Crystal  Space group  System  Method  Remark  Result  measured
Ba2 O6 Sn1 Ti1  P4mm, tetragonal  F-on-O substitution ($\mathrm{F_{O}}$) (next to 2 Sn), F doping level: 16.7%  DFT (PBEsol)  -  calculated widest gap in the density of states around E$_{F}$ 1.632 eV; calculated ε(lowest unoccupied) − ε(highest occupied) 0.000 eV  -
willemite-II silicon nitride  I$\bar{4}$3d, cubic  neutral N vacancy ($\mathrm{V_{N}}$), 28-atom supercell  PBEsol0  -  calculated widest gap in the density of states around E$_{F}$ 2.540 eV; calculated ε(lowest unoccupied) − ε(highest occupied) 0.000 eV; M$_{tot}$ per cell 1 μB; max. atomic spin moment m$_{s}$ 0.096 μB  undoped Si3N4 (amorphous): band gap 5.0 eV (298 K)
ordered W$_{0.5}$Mo$_{0.5}$Se$_{2}$  P$\bar{6}$m2, hexagonal  +2.4% biaxial strain in the (0001) plane  rev-vdW-DF2  -  calculated widest gap in the density of states around E$_{F}$ 0.791 eV; calculated ε(lowest unoccupied) − ε(highest occupied) 0.791 eV  W0.5Mo0.5Se2 (monolayer, P63/mmc): optical gap 1.57 eV (monolayer, 300 K, photoluminescence)
ordered Mg$_{0.2}$Zn$_{0.8}$O  R3m, rhombohedral  -  HSE06@PBE  -  calculated widest gap in the density of states around E$_{F}$ 2.657 eV; calculated ε(lowest unoccupied) − ε(highest occupied) 2.657 eV  Mg0.2Zn0.8O (wurtzite, P63mc): band gap 3.58 eV (film, 300 K, UV-Vis transmittance and reflectance)
Na2H6SeSO10  P1  -  HSE06 hybrid DFT  -  calculated widest gap in the density of states around E$_{F}$ 6.141 eV; calculated ε(lowest unoccupied) − ε(highest occupied) 6.141 eV  -
Li2NaAgS2  P-4m2  -  DFT (PBE)  -  calculated widest gap in the density of states around E$_{F}$ 1.586 eV; calculated ε(lowest unoccupied) − ε(highest occupied) 1.586 eV  -
cubic scandium nitride  -  neutral N vacancy ($\mathrm{V_{N}}$), 32-atom supercell  DFT (PBE)  -  calculated widest gap in the density of states around E$_{F}$ 0.289 eV; calculated ε(lowest unoccupied) − ε(highest occupied) 0.000 eV  undoped ScN (Fm-3m): band gap 0.9 eV
Ga1 Mg1 O4 Sc1  R3m, rhombohedral  neutral Sc vacancy ($\mathrm{V_{Sc}}$), 28-atom supercell  r2SCAN meta-GGA  -  calculated widest gap in the density of states around E$_{F}$ 2.615 eV; calculated ε(lowest unoccupied) − ε(highest occupied) 0.000 eV  -
chromium diselenide  P6$_{3}$/mmc, hexagonal  +1% biaxial strain in the (0001) plane  DFT (PBE)  -  calculated widest gap in the density of states around E$_{F}$ 0.448 eV; calculated ε(lowest unoccupied) − ε(highest occupied) 0.448 eV  CrSe2 (1H (trigonal prismatic) monolayer, P63/mmc): band gap 0.75 eV (monolayer, film, nanostructure, scanning tunneling spectroscopy)
ordered Sn$_{0.75}$Ge$_{0.25}$O$_{2}$  Immm, orthorhombic  -  HSE06 hybrid DFT  -  calculated widest gap in the density of states around E$_{F}$ 2.756 eV; calculated ε(lowest unoccupied) − ε(highest occupied) 2.756 eV  -
ordered In$_{0.375}$Ga$_{0.5}$Al$_{0.125}$N  Pm, monoclinic  C-on-N substitution ($\mathrm{C_{N}}$) (site 4 of 8), C doping level: 12.5%  HSE06 hybrid DFT  -  calculated widest gap in the density of states around E$_{F}$ 0.596 eV; calculated ε(lowest unoccupied) − ε(highest occupied) 0.000 eV  -
ordered Ga$_{0.25}$Al$_{0.75}$N  P3m1, trigonal  neutral Ga vacancy ($\mathrm{V_{Ga}}$), +3% biaxial strain in the (0001) plane, 32-atom supercell  DFT-LDA  doubtful: the moment doesn't fit the electron count, so bands are partly filled on this k-mesh  calculated widest gap in the density of states around E$_{F}$ 1.989 eV; calculated ε(lowest unoccupied) − ε(highest occupied) 0.000 eV  Ga0.25Al0.75N (alloy, wurtzite, P63mc): band gap 5.25 eV (film, 300 K, deep-UV photoluminescence)
ordered Mg$_{0.4}$Zn$_{0.6}$O  Imm2, orthorhombic  -  AM05+U  -  calculated widest gap in the density of states around E$_{F}$ 2.025 eV; calculated ε(lowest unoccupied) − ε(highest occupied) 2.025 eV  Mg0.4Zn0.6O (alloy, wurtzite, P63mc): optical gap 4.35 eV (film, 298 K, approximate, excitonic absorption edge, barrier layers, optical transmittance)
zirconia  P4$_{2}$/nmc, tetragonal  neutral native Zr interstitial ($\mathrm{Zr_{i}}$), 24-atom supercell  mBJ  -  calculated widest gap in the density of states around E$_{F}$ 2.662 eV; calculated ε(lowest unoccupied) − ε(highest occupied) 1.432 eV  undoped ZrO2 (tetragonal, P42/nmc): band gap 5.8 eV
K3ZnH5  I4/mcm  -  HSE06 hybrid DFT  -  calculated widest gap in the density of states around E$_{F}$ 4.831 eV; calculated ε(lowest unoccupied) − ε(highest occupied) 4.831 eV  -
ordered Hf$_{0.5}$Zr$_{0.5}$S$_{1.5}$Te$_{0.5}$  -  neutral Zr vacancy ($\mathrm{V_{Zr}}$) in a sheet, 36-atom supercell  HSE06 hybrid DFT  -  calculated widest gap in the density of states around E$_{F}$ 1.072 eV; calculated ε(lowest unoccupied) − ε(highest occupied) 1.072 eV  -
S1 Te1 W1  P$\bar{3}$m1, trigonal  with -2.25% equibiaxial strain parallel to (0001) in the ordered crystal's frame  mBJ  -  calculated widest gap in the density of states around E$_{F}$ 0.475 eV; calculated ε(lowest unoccupied) − ε(highest occupied) 0.475 eV  -
defect chalcopyrite mercury gallium selenide  -  -  DFT-LDA  -  calculated widest gap in the density of states around E$_{F}$ 0.859 eV; calculated ε(lowest unoccupied) − ε(highest occupied) 0.859 eV  band gap 1.95 eV (defect chalcopyrite, 298 K)
alpha-PbO2-type titanium dioxide  -  -  PBEsol+U  -  calculated widest gap in the density of states around E$_{F}$ 2.844 eV; calculated ε(lowest unoccupied) − ε(highest occupied) 2.844 eV  TiO2 (Pbcn): optical gap 3.18 eV (nanostructure, roughly, taken as an indirect gap, at an unstated temperature, by EELS and diffuse reflectance, on a nanocrystalline powder)
Cu2InAlS4  I-4  Co substituting for Cu (site 1 of 2), 1 in 8  DFT (PBE)  -  calculated widest gap in the density of states around E$_{F}$ 0.394 eV; calculated ε(lowest unoccupied) − ε(highest occupied) 0.000 eV  -
rhombohedral BaTiO3  R3m  La substituting for Ba, under -1.6% of biaxial strain in the (0001) plane, 1 in 7  DFT (PBE)  -  calculated widest gap in the density of states around E$_{F}$ 1.946 eV; calculated ε(lowest unoccupied) − ε(highest occupied) 0.000 eV  undoped BaTiO3 (perovskite, P4mm): band gap 3.3 eV (approximate)
La1 O8 P2 Y1  I$\bar{4}$m2, tetragonal  Ge-on-P substitution ($\mathrm{Ge_{P}}$) (site 1 of 2), Ge doping level: 25%  HSE06 hybrid DFT  -  calculated widest gap in the density of states around E$_{F}$ 6.249 eV; calculated ε(lowest unoccupied) − ε(highest occupied) 0.000 eV; M$_{tot}$ per cell 1 μB; max. atomic spin moment m$_{s}$ 0.167 μB  -
As1 Ir2 S2 Sb1  P2$_{1}$, monoclinic  -  mBJ  -  calculated widest gap in the density of states around E$_{F}$ 1.657 eV; calculated ε(lowest unoccupied) − ε(highest occupied) 1.657 eV  -
GeSi7  P3m1  neutral Si vacancy (site 3 of 7), 32-atom cell  HSE06@PBE  doubtful: the cell, or its vacuum, may be too small for this result  calculated widest gap in the density of states around E$_{F}$ 1.057 eV; calculated ε(lowest unoccupied) − ε(highest occupied) 1.057 eV  -
half-Heusler TiPtSn  F$\bar{4}$3m, cubic  -  AM05  -  calculated widest gap in the density of states around E$_{F}$ 0.792 eV; calculated ε(lowest unoccupied) − ε(highest occupied) 0.792 eV  -
InTe  -  Sn substituting for In in a sheet, 1 in 18  DFT-LDA  -  calculated widest gap in the density of states around E$_{F}$ 1.078 eV; calculated ε(lowest unoccupied) − ε(highest occupied) 0.000 eV  -
ordered Sn$_{0.1}$Si$_{0.4}$Ge$_{0.5}$  I$\bar{4}$m2, tetragonal  -  r2SCAN meta-GGA  -  calculated widest gap in the density of states around E$_{F}$ 0.450 eV; calculated ε(lowest unoccupied) − ε(highest occupied) 0.450 eV  -
rhombohedral LaOF  R-3m  neutral Cu interstitial, 24-atom cell  DFT (PBEsol)  -  calculated widest gap in the density of states around E$_{F}$ 1.896 eV; calculated ε(lowest unoccupied) − ε(highest occupied) 0.219 eV  -
trigonal Se  P3121  neutral Se interstitial, 27-atom cell  PBE0@PBE  -  calculated widest gap in the density of states around E$_{F}$ 2.006 eV; calculated ε(lowest unoccupied) − ε(highest occupied) 2.006 eV  undoped Se (hexagonal selenium, P3121): band gap 1.8 eV (quoted experimental value)
O6 Pb1 Sr1 Ti2  P4mm, tetragonal  -  LDA+U  -  calculated widest gap in the density of states around E$_{F}$ 1.999 eV; calculated ε(lowest unoccupied) − ε(highest occupied) 1.999 eV  Pb0.5Sr0.5TiO3 (alloy): optical gap 3.55 eV (film)
Cd2 Hg1 S2 Se1  P3m1, trigonal  -  HSE06@PBE  -  calculated widest gap in the density of states around E$_{F}$ 0.971 eV; calculated ε(lowest unoccupied) − ε(highest occupied) 0.971 eV  -
Zr2HfSiO8  Cmm2  neutral O vacancy (site 2 of 4), 24-atom cell  HSE06 hybrid DFT  -  calculated widest gap in the density of states around E$_{F}$ 1.944 eV; calculated ε(lowest unoccupied) − ε(highest occupied) 0.980 eV  -